Computed values

When Sc2InC (space group R3m) is calculated with PET-OMAD-S (machine-learned potential), the cell volume per atom is 18.0 Å^3/atom.
When yttrium aluminum nitride (Y3AlN) (space group Pm-3m) (-0.8% biaxial strain in the (111) plane) is calculated with DFT-HSE06, the cell volume per atom is 21.3 Å^3/atom.
When Ac4Se3STe2 (space group Cm) (+1% uniaxial strain along [010]) is calculated with PET-MAD-S 1.6 (machine-learned potential), the cell volume per atom is 35.7 Å^3/atom.
When Ga2Te5 (space group Cmc21) is calculated with optB88-vdW, the cell volume per atom is 34.0 Å^3/atom.
We ran MACE-MPA-0 (machine-learned potential) on Y2AgO2 (space group Fmmm) and found that its cell volume per atom is 18.7 Å^3/atom.
When the Al-Cu-Ir compound Al8Cu3Ir (space group P422) is calculated with DFT-PBEsol, the cell volume per atom is 14.8 Å^3/atom.
When Zn2SnSiAs4 (space group I-42m) is calculated with DFT-r2SCAN, the cell volume per atom is 23.2 Å^3/atom.
When strontium silver aluminum silicide (SrAgAl2Si) (space group Imm2) is calculated with DFT-PBEsol (remark: doubtful: it relaxed to a cell whose proportions differ from the given one's by over 8%), the cell volume per atom is 20.2 Å^3/atom.
We ran optB88-vdW on Hg3Zn3S4Te2 (space group Cm) and found that its cell volume per atom is 26.7 Å^3/atom.
When magnesium zinc telluride (Mg5ZnTe6) (space group P-31m) is calculated with r²SCAN+SOC, the cell volume per atom is 25.9 Å^3/atom.
We ran rVV10 on hafnium zirconium vanadium nitride (Hf3ZrV2N6) (space group P-6m2) and found that its cell volume per atom is 11.1 Å^3/atom.
We ran DFT (LDA) on Zr2ZnC (space group R-3m) and found that its cell volume per atom is 15.7 Å^3/atom.
We ran PBEsol+D3 on InAlPSb (space group Pmm2) (at 1.5 GPa) and found that its cell volume per atom is 25.8 Å^3/atom.
When the Ta-Sn-Pb compound Ta9Sn2Pb (space group C2/m) (-1.2% biaxial strain in the (100) plane) is calculated with DFT-PBEsol, the cell volume per atom is 18.2 Å^3/atom.
When strontium magnesium antimonide (SrMg5Sb4) (space group P-3m1) is calculated with DFT (LDA), the cell volume per atom is 26.8 Å^3/atom.
When titanium nickel phosphide (TiNi2P2) (space group I4/mmm) is calculated with PET-OMat-S (machine-learned potential), the cell volume per atom is 12.3 Å^3/atom.
When Sc2In3N5 (space group Imm2) is calculated with DFT-PBEsol, the cell volume per atom is 14.9 Å^3/atom.
When Zn5S2Se2Te (space group R3m) (+1.5% biaxial strain in the (10-10) plane) is calculated with HSE12+SOC, the cell volume per atom is 23.3 Å^3/atom.
We ran DFT-PBEsol on cadmium barium phosphide (Cd2BaP2) (space group I4/mmm) and found that its cell volume per atom is 23.8 Å^3/atom.
We ran DFT-PBEsol on the Mo-W-Ru compound Mo4WRu3 (space group I4/mmm) and found that its cell volume per atom is 14.8 Å^3/atom.
We ran DFT-PBEsol on CdZnSeTe (space group I212121) (at 8 GPa) and found that its cell volume per atom is 24.7 Å^3/atom.
We ran DFT-HSE06 on tantalum germanide (Ta2Ge) (space group I4/mcm) and found that its cell volume per atom is 16.7 Å^3/atom.
When barium radium fluoride (BaRa3F8) (space group Pm-3m) is calculated with DFT-PBEsol, the cell volume per atom is 20.7 Å^3/atom.
We ran DFT-PBEsol on CuAgGe2N2O2 (space group Pm) and found that its cell volume per atom is 13.9 Å^3/atom.
We ran DFT-HSE06 on the Mo-W-Al compound MoWAl (space group Cmcm) and found that its cell volume per atom is 15.3 Å^3/atom.
When LiS2 (space group P21/c) is calculated with PET-MAD-S 1.6 (machine-learned potential), the cell volume per atom is 20.0 Å^3/atom.
We ran GAM on γ-TiCu (+2.4% biaxial strain in the (100) plane) and found that its cell volume per atom is 15.1 Å^3/atom. In experiments on unstrained TiCu (P4/nmm), the volume is 14.22 Å³/atom (diffraction).
When zirconium telluride (ZrTe) (space group P4/nmm) (-2.4% biaxial strain in the (001) plane) is calculated with r²SCAN+D3(BJ), the cell volume per atom is 24.4 Å^3/atom. Experimentally, unstrained ZrTe (P-6m2) has a volume of 23.68 Å³/atom (diffraction).
When CaAuAl (space group P-62m) is calculated with DFT-r2SCAN, the cell volume per atom is 21.3 Å^3/atom.
When potassium magnesium titanium telluride (K2MgTiTe4) (space group I-42m) is calculated with DFT-HSE06, the cell volume per atom is 34.3 Å^3/atom.
When NaSr2O6I (space group R-3) is calculated with PBEsol+D3(BJ), the cell volume per atom is 13.1 Å^3/atom.
We ran PET-OMAD-S (machine-learned potential) on InAl3P3Sb (space group Pmm2) (-3% biaxial strain in the (001) plane) and found that its cell volume per atom is 22.9 Å^3/atom.